GaAl3P2As2 in Amm2 ((010) biaxial strain, ε∥ = -2.4%, ε⊥ = 0) was studied in HISS, where its computed electronic band gap equals 2.0 eV. Within DFT (r2SCAN), wurtzite zinc sulphide (applied [1-100]–[11-20] shear of +3.6%) is found to have a me* of 0.20 m_0. In experiments on unstrained ZnS (P63mc), the electron mass is 0.28 m_e (experimental value quoted from Madelung's 1992 compilation). Within hybrid DFT (HSE06), BaZnHgGa2 in Imm2 is found to have an electronic density of states near the Fermi level (within about 0.2 eV) of 0.360 states/eV per atom, a Hill-averaged shear modulus GH of 28.71 GPa, an aggregate Young's modulus Y (VRH) of 71.28 GPa, a VRH Poisson's ratio of 0.241, a longitudinal sound speed in the polycrystalline material of 3.351 km/s and a polycrystalline shear wave velocity of 1.957 km/s. Within mBEEF, In2Pd6B in Fm-3m is found to have a computed electronic band gap of 0.0 eV. K2CdSiTe4 in Fmm2 was studied in hybrid DFT (HSE06), where its computed smallest direct gap equals 1.583 eV and its directional harmonic mean hole mass ⟨1/mh*⟩⁻¹ equals 0.608 m_0. Within PBEsol+SOC, Fe2Ga2O5 in P-3m1 (without spin polarization) is found to have an electronic density of states near the Fermi level (within about 0.4 eV) of 1.063 states/eV per atom. Ba2LaTaO6 in P21/c was studied in DFT (r2SCAN), where its me* equals 0.76 m_0. PdSe2 in P63/mmc was studied in r²SCAN+D3(BJ), where its volumetric mass density equals 7.026 g/cc, its average nearest-neighbor distance equals 2.542 Å, its unit cell dimension a equals 3.637 Å, its c-axis lattice parameter equals 10.91 Å and its min. NN distance for Pd equals 2.542 Å. Experiment gives PdSe2 (distorted pyrite-type orthorhombic, Pbca) a density of 6.77 g/cm³. TiVFeCo in F-43m (biaxial ε∥ = -0.8%, (001) plane) was studied in DFT (PBEsol), where its magnetic moment equals 0.4 Bohr magnetons per atom. Within DFT (r2SCAN), Ta6Al7 in R-3m (uniaxial [11-20] strain of -3%, laterally clamped) is found to have an average nearest-neighbor distance of 2.604 Å, a min. Al–1NN distance of 2.456 Å and a maximum distance from Al to its first-shell neighbors of 3.033 Å. Within mBJ, MgHg3S4 in R3m (+2% uniaxial strain along [1-100]) is found to have a computed smallest direct gap of 1.042 eV. Within HISS, Cs3MnCl5 in I4/mcm is found to have a Hill-averaged shear modulus GH of 6.68 GPa, an aggregate Young's modulus Y (VRH) of 16.84 GPa, a C11 of 16.91 GPa, a C12 of 7.22 GPa, a C13 of 9.62 GPa and a C33 of 19.86 GPa. Within BEEF-vdW, La2Mg5Si3 in P4mm is found to have an enthalpy of formation of -0.4 eV atom⁻¹. Within DFT (PBEsol), Ga2GeS5 in Cmcm is found to have a me* of 0.58 m_0. Within DFT (r2SCAN), Ba2InSbO6 in P4/mmm is found to have a volumetric mass density of 6.965 g/cc, an average nearest-neighbor distance of 2.186 Å, a unit cell dimension a of 4.143 Å, a c-axis lattice parameter of 8.435 Å and an In-site bond length averaged over the 4 nearest neighbours of 2.071 Å. Measurements on Ba2InSbO6 (tetragonal) find a density of 7.33 g/cm³. Within OFR2, BaIr in Cmcm is found to have an enthalpy of formation of -0.3 eV atom⁻¹. Mg3PtGa3Ge2 in P-62m was studied in DFT (LDA), where its electronic density of states near the Fermi level (within about 0.2 eV) equals 0.176 states/eV per atom. Within PET-OMat-S (machine-learned potential), Sr2N2S in C2/c is found to have a Hill-averaged shear modulus GH of 26.27 GPa, an aggregate Young's modulus Y (VRH) of 66.36 GPa, a largest normal-mode wavenumber at the simulation cell's Brillouin-zone center of 1510 cm^-1, a VRH Poisson's ratio of 0.263, a longitudinal sound speed in the polycrystalline material of 4.690 km/s and a polycrystalline shear wave velocity of 2.660 km/s. RuCo5Cu2 in P-6m2 was studied in PET-OMat-S (machine-learned potential), where its enthalpy of formation equals 0.1 eV atom⁻¹. Mg3CdIr4Rh4Al4 in P-43m was studied in SOGGA, where its enthalpy of formation equals -0.6 eV atom⁻¹. MoFe2Pt3 in P4/mmm was studied in OFR2 (remark: doubtful: it includes the strain energy of another functional's geometry), where its enthalpy of formation equals -0.3 eV atom⁻¹. Al8N4AsP3 in Cm was studied in PET-OMAD-S (machine-learned potential), where its V/N equals 15 Å^3/atom. Within hybrid DFT (HSE06), Rh2BiAsS2 in P21 is found to have a V/N of 18 Å^3/atom. Within DFT (r2SCAN), Zr2MnCu in Immm is found to have an electronic density of states near the Fermi level (within about 0.4 eV) of 0.778 states/eV per atom.